Calculated properties

| compound | symmetry | case | method | remark | result | measured |
|---|---|---|---|---|---|---|
| MnFeCo3Ni3 | P-4m2 | - | DFT (LDA) | doubtful: it includes the strain energy of another functional's geometry | energy of formation 0.07 eV/atom | - |
| Ba<sub>2</sub>H<sub>3</sub>NO<sub>6</sub> | P-62m, No. 189 | +2% [0001] uniaxial strain, lateral dimensions fixed | PBE+D4 | doubtful | hole mass (harmonic mean over directions) 1.687 m_e | - |
| FeIn<sub>2</sub> | Fmmm, No. 69 | - | LDA (VWN) | - | net moment 0.00 μB/atom | - |
| C<sub>2</sub>TaZr | R-3m, No. 166 | - | DFT (PBEsol) | - | volume 11.8 Å³/atom | - |
| Al<sub>2</sub>MgO<sub>6</sub>Si | P-6m2, No. 187 | under an applied pressure of 3 GPa | HSE06@PBE | - | computed smallest direct gap 3.350 eV | - |
| cadmium hafnate | Cm, No. 8 | - | RPBE | - | mean electron mass 0.35 m_e | - |
| LiFeSbO4 | Pnma | - | DFT (LDA) | not the ground state | net moment 0.59 μB/atom | - |
| CHfNTi | P3m1, No. 156 | with the lattice vectors of HfZrCN | DFT (PBE) | - | computed band gap 0.00 eV | - |
| MgPbSSe | R3m, No. 160 | - | DFT (PBE) | - | lattice constant a 4.036 Å; lattice constant c 20.30 Å; density 5.961 g/cm³; mean distance to the nearest neighbour 2.796 Å; shortest distance from Se to its first shell of neighbours 2.815 Å; longest distance from Se to its first shell of neighbours 3.034 Å | - |
| zinc-blende cadmium monosulfide | F-43m, No. 216 | +2% [001] uniaxial strain, lateral dimensions fixed | HSE06@PBE | - | computed band gap 1.95 eV | unstrained CdS (sphalerite, F-43m): band gap 2.42 eV (298 K) |
| trilithium arsenide | P6/mmm, No. 191 | - | SevenNet-0 (machine-learned potential) | - | volume 21.8 Å³/atom | Li3As (P63/mmc): volume 16.27 Å³/atom (diffraction) |
| AlGa<sub>5</sub>N<sub>4</sub>P<sub>2</sub> | Cm, No. 8 | under biaxial strain of +2% in the (001) plane, other dimensions fixed | DFT (PBE) | - | mean distance to the nearest neighbour 2.052 Å; shortest distance from Ga to its first shell of neighbours 1.968 Å; longest distance from Ga to its first shell of neighbours 2.339 Å | - |